Within TASK, hexagonal WTe₂ (P-6m2) is found to have a calculated bandgap of 1.17 eV. As measured, WTe2 (1T', 6-layer polytype) has a band gap of 0.06 eV (quantum spin Hall monolayer on bilayer graphene/6H-SiC, scanning tunneling spectroscopy).
ZnTe (F-43m) (+1.5% uniaxial strain along [111], other dimensions held) was studied in LDA, where its calculated direct band gap equals 0.886 eV. In experiments on unstrained ZnTe (cubic, F-43m), the band gap is 2.25 eV (300 K).
TaMoAsP (Imm2) (on the lattice of TaNbAsP) was studied in LDA, where its density of states within about 0.2 eV of the Fermi energy equals 0.402 states/eV per atom and its average vF equals 4.591 10⁵ m/s.
rhombohedral Sr₃V₂O₈ (R-3m) (+1.5% equibiaxial strain in (10-10)) was studied in LC-ωPBE, where its calculated bandgap equals 10.77 eV. Experimentally, unstrained Sr3V2O8 (R-3m) has a band gap of 3.45 eV (powder, 295 K, UV-visible diffuse reflectance).
Within SevenNet-0+D3(BJ) (machine-learned potential), monoclinic BaMgB₂O₅ (C2) is found to have a V/N of 13.2 Å^3/atom.
Within PBEsol, Pt4AgTiCu4 (Pmmm) (at 10 GPa) is found to have a lowest Γ-point phonon frequency excluding acoustic modes (imaginary reported as negative) of 48.34 1/cm.
Within HSE06, EuNiZnAl2 (I4mm) is found to have a net spin moment of 1.43 μ_B/atom.
tetragonal Cs₂AgBr (P4/mmm) (constrained to the Cs₂AgI lattice) was studied in RS-DDH, where its calculated bandgap equals 1.52 eV.
Within HSE06, Ga2SiTe (I-42d) is found to have a calculated bandgap of 1.44 eV.
BeCdSn2Bi4 (I-4) was studied in r2SCAN+rVV10+SOC, where its ΔEf equals 0.15 eV/atom.
Within r2SCAN+D3(BJ), trigonal W₂MoS₅Te (P3m1) is found to have a ΔEf of -0.81 eV/atom.
Within HISS+SOC, monoclinic AgHg₂InSe₂S₂ (Cm) is found to have an orientationally averaged effective hole mass (harmonic average) of 0.273 m₀ and a mixing energy relative to AgHg₂InS₄ and AgHg₂InSe₄ in the Cm structure of 14.21 meV/atom.
Within M06-SX, Li2CdSnBr6 (R3) (+1.5% biaxial strain in the (10-10) plane, other dimensions held) is found to have a calculated direct band gap of 3.855 eV.
Within r2SCAN, MgZn5O6 (P-3m1) (at 6 GPa) (remark: without LO-TO splitting) is found to have a top zone-centre optical mode of 640 1/cm.
monoclinic KAgCdSe₂ (P2/c) was studied in PBEsol, where its compression modulus equals 19 GPa.
Within PET-OMAD-S (machine-learned potential), CsBaSbBr6 (P312) (remark: without LO-TO splitting) is found to have a top zone-centre optical mode of 158 1/cm.
rhombohedral Hg₅SeTe₄ (R3m) was studied in PET-OMat-S (machine-learned potential), where its V/N equals 35.8 Å^3/atom.
Within HSE06, Lu₂Zr₂O₇ pyrochlore is found to have a lattice parameter along the a axis of 10.40 Å, a density of 7.615 g/cc and a mean NN distance of 2.119 Å.
Cs4Cu3Ag (Pmm2) was studied in r2SCAN, where its density equals 4.336 g/cc, its mean NN distance equals 2.978 Å, its lattice parameter along the a axis equals 4.777 Å, its lattice constant b equals 5.446 Å, its lattice constant c equals 12.22 Å and its average distance from Cu to its 2 nearest neighbors equals 2.468 Å.
Within r2SCAN, rhombohedral GaAl₄As₃Bi₂ (R3m) (constrained to the GaAl₄As₃Sb₂ lattice) is found to have a mean NN distance of 2.487 Å and a mean distance between the bismuth site and the 4 closest atoms of 2.640 Å.
Within optB88-vdW, rhombohedral In₃Al₂P₄As (R3m) (remark: doubtful: it includes the strain energy of another functional's geometry) is found to have a ΔEf of -0.38 eV/atom.
Within r2SCAN, beta′-MoO₃ (shear strain of +4.5% between the [010] and [001] directions) (remark: doubtful: the cell may not be fully relaxed) is found to have a static dielectric constant κ of 86.8. When unstrained MoO3 (Pnma) is measured, the static permittivity is 17 (at 1 kHz).
tetragonal Gd₃ZrO (P-4m2) (-4.5% uniaxial deformation along [001], cell otherwise fixed) was studied in LDA+U, where its calculated bandgap equals 0.00 eV.
tetragonal CuCoP (P4/nmm) was studied in PBEsol, where its lowest Γ-point phonon frequency excluding acoustic modes (imaginary reported as negative) equals 78.75 1/cm.
Within PBEsol, rhombohedral Al₄NAs₂P (R3m) is found to have a compression modulus of 87 GPa.
Within HSE06, hexagonal Ca₃As₂P (P-62m) (+1.5% uniaxial deformation along [0001]) is found to have a calculated bandgap of 0.43 eV.
Within WC, chalcopyrite CuAlS₂ (I-42d) is found to have a ΔEf of -0.85 eV/atom.
Within SCAN+rVV10, tetragonal Sr₄GeTe₅ (I4/mmm) is found to have a calculated direct band gap of 1.260 eV.
Sc3MnPb2 (P-3m1) was studied in LDA (remark: doubtful: it includes the strain energy of another functional's geometry), where its mixing energy relative to Sc₂Pb and Mn₂Pb in the P63/mmc structure equals -25.76 meV/atom.
Within TM, LiCuSi4P6 (Cm) is found to have a ΔEf of -0.23 eV/atom.
Within r2SCAN, tetragonal LaTi₂Zn (P4mm) is found to have an in-plane ρλ product of 8.842 10⁻¹⁶ Ω m² and a ρ0 × λ (∥ c) of 17.98 10⁻¹⁶ Ω m².
Within HSEsol, orthorhombic Ti₃Se (Cmcm) is found to have a V/N of 15.6 Å^3/atom.